First-principles data

cell of 16 MgO formula units in the NaCl structure with 1 Be substituting for Mg, (111) film, 0% epitaxial strain, R3m structure, pseudocubic cell with a ≤ b ≤ c / DFT-PBEsol (remark: not checked against measurements) / lattice parameter a: 4.197 Å / unit cell parameter b: 4.197 Å / c: 4.197 Å / volume per f.u.: 18.48 Å³ / maximum deviation from 90° of the angles between lattice vectors: 0.2 °
Pca2₁ ZrO₂ with 6.25% Ti on the cation sites, (111) film, biaxial strain ε = -1%, one quasi-random cation arrangement in a Zr₃₀Ti₂O₆₄ cell / DFT-PBEsol (remark: not checked against measurements) / lattice parameter a: 5.225 Å / b-axis lattice parameter: 5.009 Å / lattice parameter c: 5.036 Å
ZrO₂ in the polar orthorhombic Pca2_1 structure with V replacing 12.5% of the cations and 3.12% of the cation sites left empty for charge compensation, zero stress, one Zr₂₇V₄O₆₄ special quasirandom structure (SQS) / DFT-HSE06 (remark: not checked against measurements; the polar phase is strongly distorted) / lattice parameter a: 5.338 Å / b-axis lattice parameter: 5.016 Å / lattice parameter c: 5.087 Å
polar orthorhombic (Pca21) ZrO2 with La on 6.25% of the cation sites and W on 3.12% of the cation sites, stress-free, one quasi-random Zr29La2WO64 cell / DFT-PBEsol (remark: not checked against measurements) / lattice parameter a: 5.284 Å / b-axis lattice parameter: 5.091 Å / lattice parameter c: 5.107 Å
layered hexagonal phase of GaN with a scandium cation fraction of 8.33%, constrained to stay flat, Ga₄₄Sc₄N₄₈ SQS supercell, one configuration, coherent with wurtzite (0001) at -1% biaxial strain / r2SCAN+rVV10 (remark: not checked against measurements) / lattice parameter a: 3.173 Å / lattice parameter c: 5.151 Å
Pca2₁ ZrO₂ with 3.12% C on the cation sites, zero stress, one Zr₃₁CO₆₄ special quasirandom structure (SQS) / DFT-r2SCAN (remark: not checked against measurements) / lattice parameter a: 5.286 Å / b-axis lattice parameter: 5.078 Å / lattice parameter c: 5.099 Å
Ruddlesden-Popper Sr₂TiO₄ with Sr-site Ba substitution (x = 2/4 per formula unit), lowest arrangement found, stress-free, space group Pmma, the ideal Ruddlesden-Popper cell's axes a ≤ b / r2SCAN+rVV10 (remark: not checked against measurements) / lattice parameter a: 3.907 Å / unit cell parameter b: 3.907 Å / c: 12.751 Å / volume per f.u.: 97.32 Å³ / ⟨B–X–B⟩ angle (B = octahedral cation, X = bridging anion): 179.1 °
Al-substituted Ga₀.₇₅Sc₀.₂₅N in the rocksalt structure (Al cation-site fraction 33.3%), zero stress, one Ga₂₀Al₁₆Sc₁₂N₄₈ special quasirandom structure (SQS) / DFT-PBEsol / lattice parameter a: 4.240 Å
Pca2₁ HfO₂ with 18.8% Cr on cation sites, compensated by vacancies on 4.69% of O sites, zero stress, one Hf₂₆Cr₆O₆₁ special quasirandom structure (SQS) / DFT (LDA) (remark: not checked against measurements) / lattice parameter a: 5.112 Å / b-axis lattice parameter: 4.959 Å / lattice parameter c: 4.975 Å
rutile TiO2 with 1 Hf for Ti in 8 formula units, (001) film at 0% biaxial strain, space group C2/m, the ideal rutile cell's axes a ≤ b / DFT-PBEsol (remark: not checked against measurements) / lattice parameter a: 4.631 Å / unit cell parameter b: 4.631 Å / c: 2.977 Å / volume per f.u.: 31.92 Å³ / maximum deviation from 90° of the angles between lattice vectors: 0.7 °
Pca2₁ HfO₂ with 6.25% Nd on cation sites, compensated by vacancies on 1.56% of O sites, (001) film, biaxial strain ε = +2%, one quasi-random cation arrangement in a Hf₃₀Nd₂O₆₃ cell / DFT (LDA) (remark: not checked against measurements) / lattice parameter a: 5.310 Å / b-axis lattice parameter: 5.100 Å / lattice parameter c: 4.970 Å
MoPt₂ (Immm), lattice parameters a < b < c / DFT-PBEsol (remark: the lattice has imaginary phonons at 295 K in one or more functionals) / lattice parameter a: 2.746 Å / unit-cell parameter b: 3.932 Å / c: 8.263 Å [experiment: a = 2.748, b = 3.915, c = 8.238 Å (diffraction, on the paper's own axes)]
planar-constrained hexagonal h-GaN with 25% of the cations replaced by Zn and 25% by Ti, zero stress, one Ga₂₄Zn₁₂Ti₁₂N₄₈ special quasirandom structure (SQS) / r2SCAN+rVV10 (remark: not checked against measurements) / lattice parameter a: 3.371 Å / lattice parameter c: 4.549 Å
Pca2₁ HfO₂ with 6.25% Ti on the cation sites, (001) film, biaxial strain ε = -3%, one quasi-random cation arrangement in a Hf₃₀Ti₂O₆₄ cell / DFT-r2SCAN (remark: not checked against measurements) / lattice parameter a: 5.085 Å / b-axis lattice parameter: 4.861 Å / lattice parameter c: 5.143 Å
layered hexagonal phase of Al₀.₆₇Sc₀.₃₃N with a boron cation fraction of 8.33%, constrained to stay flat, Al₂₈Sc₁₆B₄N₄₈ SQS supercell, one configuration, coherent with wurtzite (0001) at -1% biaxial strain / r2SCAN+rVV10 (remark: not checked against measurements) / lattice parameter a: 3.213 Å / lattice parameter c: 4.669 Å
perovskite LaAlO3, (110) film at +2% biaxial strain, space group C2/c, pseudocubic axes a ≤ b / DFT-PBEsol (remark: not checked against measurements) / lattice parameter a: 3.795 Å / unit cell parameter b: 3.795 Å / c: 3.855 Å / volume per f.u.: 55.50 Å³ / ⟨B–X–B⟩ angle (B = octahedral cation, X = bridging anion): 166.3 ° / maximum deviation from 90° of the angles between lattice vectors: 1.8 °